HSE06 gives rhombohedral LaAlS3 (space group R-3c) (under uniaxial strain of +1.5% in the [1-100] direction) a V/N of 20 Å³ per atom.

PBEsol predicts that trigonal In2NP (space group P3m1) (P3m1 ordered phase, 25% dissimilar pairs) has a V/N of 20 Å³ per atom.

r2SCAN gives Nb4Ir3Rh (space group Pmmm) a V/N of 16 Å³ per atom.

rev-vdW-DF2 predicts that In3GaN3Sb (space group P3m1) (+1.5% uniaxial strain along [0001]) has a V/N of 19 Å³ per atom.

r2SCAN gives tetragonal Pd3PtCu4 (space group P4/mmm) (P4/mmm ordered phase, 33% dissimilar pairs) a V/N of 13 Å³ per atom.

r2SCAN gives monoclinic Rb2K2AgAuP2 (space group Pm) ((010) in-plane biaxial strain of +0.75%) a V/N of 30 Å³ per atom.

r2SCAN predicts that WTaCo3Ir (space group R3m) has a V/N of 13 Å³ per atom.

PET-OMat-S (machine-learned potential) predicts that YbMn2Ge2 (space group I4/mmm) (+1.6% biaxial strain in the (001) plane) (remark: not the ground state) has a V/N of 17 Å³ per atom. As measured, unstrained YbMn2Ge2 (I4/mmm) has a volume of 17.89 Å³/atom (diffraction).

PET-OMat-S (machine-learned potential) predicts that monoclinic ordered Cs0.5Rb1.5CuSn (space group Pm) ((010) in-plane biaxial strain of +0.5%) has a V/N of 42 Å³ per atom.

HISS predicts that orthorhombic HfNb6C2N5 (space group Imm2) (pressure: 16 GPa) has a V/N of 10 Å³ per atom.

PBEsol gives orthorhombic Ba2Co3P3 (space group Immm) a V/N of 19 Å³ per atom.

r2SCAN predicts that Pb2ZrTiO6 (space group P4/mmm) has a V/N of 13 Å³ per atom.

MACE-MPA-0 (machine-learned potential) predicts that trigonal ordered Ba0.5Sr0.5ZnSn (space group P-3m1) ((0001) in-plane biaxial strain of -1.6%) has a V/N of 30 Å³ per atom.

r2SCAN predicts that AgCuHgSiSe4 (space group I-4) has a V/N of 24 Å³ per atom.

r2SCAN gives monoclinic Cu3AlGa2Te6 (space group Cm) (Cm ordered phase, 53% dissimilar pairs) a V/N of 27 Å³ per atom.

r2SCAN+D3(BJ) gives trigonal ordered MoS0.5Se1.5 (space group P3m1) ((0001) in-plane biaxial strain of +3%) a V/N of 21 Å³ per atom.

PBEsol predicts that orthorhombic ordered Hf0.5Zr0.5OSe (space group Pmm2) (pressure: 5 GPa) has a V/N of 19 Å³ per atom.

r2SCAN+D3(BJ) predicts that monoclinic MoReS4 (space group P2_1/m) (pressure: 8 GPa) has a V/N of 16 Å³ per atom.

r2SCAN gives cubic MoN (molybdenum mononitride) (space group F-43m) a V/N of 12 Å³ per atom. As measured, MoN (P63mc) has a volume of 10.01 Å³/atom (diffraction).

optB88-vdW predicts that orthorhombic TiIr2 (space group Cmmm) has a V/N of 15 Å³ per atom.

HSE06 predicts that trigonal Bi2S3 (bismuth sulfide) (space group P31c) ((0001) in-plane biaxial strain of -1.6%) has a V/N of 26 Å³ per atom. When unstrained Bi2S3 (Pnma) is measured, the volume is 25.35 Å³/atom (diffraction).

r2SCAN+D3(BJ) gives Hf2TaS5Te (space group P3m1) (+1.6% biaxial strain in the (0001) plane) a V/N of 23 Å³ per atom.

HSE06 gives orthorhombic MnFeGe (space group Pmmn) (pressure: 6 GPa) a V/N of 14 Å³ per atom.

r2SCAN gives orthorhombic Ti3Co2NiSi3 (space group Amm2) a V/N of 13 Å³ per atom.

PBEsol predicts that triclinic ordered Zr0.5Ti1.5B (space group P-1) ((100) in-plane biaxial strain of -0.75%) has a V/N of 13 Å³ per atom.

r2SCAN+D3(BJ) gives monoclinic GeCl4 (germanium tetrachloride) (space group C2/c) a V/N of 28 Å³ per atom. As measured, GeCl4 (P21/c) has a volume of 29.76 Å³/atom (193 K, diffraction).

HSE06 gives Au2AgPd2Zn2 (space group C2/m) a V/N of 16 Å³ per atom.

PET-OMat-S (machine-learned potential) gives tetragonal Ni6AgAuZn4 (space group I4/mmm) a V/N of 13 Å³ per atom.

SevenNet-0 (machine-learned potential) predicts that tetragonal RbLiCdSe2 (space group I-4m2) has a V/N of 28 Å³ per atom.

rVV10 gives orthorhombic ordered SiS1.5Se0.5 (space group Fmm2) (pressure: 12 GPa) a V/N of 16 Å³ per atom.

r2SCAN+D3(BJ) gives triclinic C15H10O2 (space group P-1) (pressure: 0.5 GPa) a V/N of 9 Å³ per atom. Measurements on C15H10O2 (P-1) at ambient pressure find a volume of 9.78 Å³/atom (296 K, diffraction).

EAM (force field) gives tetragonal TaCo8 (space group I4/mmm) a V/N of 12 Å³ per atom.